Simulation summary

Calculations on monoclinic Mg2V2O7 [C2/m] with r²SCAN yield a volume of 12.0 A^3/atom. Measurements on Mg2V2O7 (P-1) find a volume of 12.13 Å³/atom (diffraction). Calculations on rhombohedral Rb2NaAu3Sb2 [R-3m] with r²SCAN yield a high-frequency dielectric constant of 9.56. Calculations on orthorhombic RhO(OH) [Pmn21] with r²SCAN yield a volume of 8.3 A^3/atom. With r²SCAN, we obtain for orthorhombic SmMn3Sb3 [Cmcm] an electron density-of-states effective mass of 1.41 m_0, a smallest principal value of the conduction-band effective mass tensor of 0.34 m_0, an electron effective mass in the heaviest direction of 3.51 m_0, a vertical energy gap from the conduction band edge to the next band up of 0.00 eV, a hole DOS mass of 1.58 m_0 and a minimum eigenvalue of the hole effective-mass tensor of 0.31 m_0.